cubic Tl$_4$As$_3$Bi in No. 215 by GAM -> Poisson's ratio (Voigt–Reuss–Hill average) 0.295, longitudinal sound velocity v$_l$ (polycrystalline) 2.446 km s⁻¹, transverse elastic wave velocity in the polycrystal 1.318 km s⁻¹, θ$_D$ from elastic constants 130.8 K
Ag2CdGeSe2S2 in C2 by r2SCAN meta-GGA -> electron effective mass m* 0.11 m_e
orthorhombic AlGa$_3$Sb$_2$As$_2$ in No. 38 by HSE06 hybrid DFT -> calculated band gap 0.77 eV
trigonal ordered Mg$_{0.125}$Zn$_{0.875}$O in No. 156, +3% equibiaxial strain in (0001) by HSE06 hybrid DFT -> calculated lowest direct bandgap 2.812 eV
trigonal GeAs$_4$STe$_6$ in No. 164 by rVV10 -> θ$_D$ from elastic constants 227.8 K
tetragonal Mn-Pt compound MnPt$_8$ in No. 139, sheared by +2.25% between the [100] and [001] axes by GGA-PBEsol -> min. optical phonon freq. at Γ (imag. as negative) 98.03 cm-1
Cs2Sr2BiAs in P4mm by mTASK (remark: doubtful) -> electron effective mass m* 0.81 m_e
ZrNbFe2 in P4/mmm by PBEsol+DMFT -> calculated band gap 0.00 eV
tetragonal ordered In$_{0.2}$Ga$_{0.8}$As in No. 82, lattice parameters set to InGa$_4$P$_5$ values by r2SCAN meta-GGA -> mean NN distance 2.383 angstrom, As-site bond length averaged over the 4 nearest neighbours 2.401 angstrom
Ba2RuN2 in I4/mmm by HSE06 hybrid DFT -> calculated lowest direct bandgap 0.345 eV
Ga4PAs2Sb in I-4 by r2SCAN meta-GGA (remark: without LO-TO splitting) -> highest optical phonon frequency at Γ 338 cm-1
orthorhombic AlInSrTeSe$_3$ in No. 39 by PET-MAD-S 1.6 (machine-learned potential) -> bulk modulus K 29 GPa
orthorhombic Ca-Mg-In-Zn compound Ca$_2$MgIn$_3$Zn$_4$ in No. 21 by GGA-PBEsol -> bulk modulus K 54 GPa
tetragonal Pb$_2$CGe in No. 115 by PET-OMat-S (machine-learned potential) -> elastic stiffness constant C$_{44}$ 29.91 GPa, Poisson's ratio (Voigt–Reuss–Hill average) 0.325, longitudinal sound velocity v$_l$ (polycrystalline) 3.142 km s⁻¹, transverse elastic wave velocity in the polycrystal 1.599 km s⁻¹, θ$_D$ from elastic constants 180.3 K
In2Ga4SbP5 in Cm by AK13 -> electron effective mass m* 0.17 m_e
orthorhombic AgC$_2$N$_3$ in No. 62 by r2SCAN meta-GGA -> unit-cell parameter a 16.07 angstrom, lattice parameter b 3.536 angstrom, unit-cell edge length c 6.207 angstrom, ρ 3.275 g/cm³, mean NN distance 1.338 angstrom, shortest bond length from C to its first coordination sphere 1.167 angstrom; vs measured: a = 16.133, b = 3.612, c = 5.983 Å (diffraction, on the paper's own axes)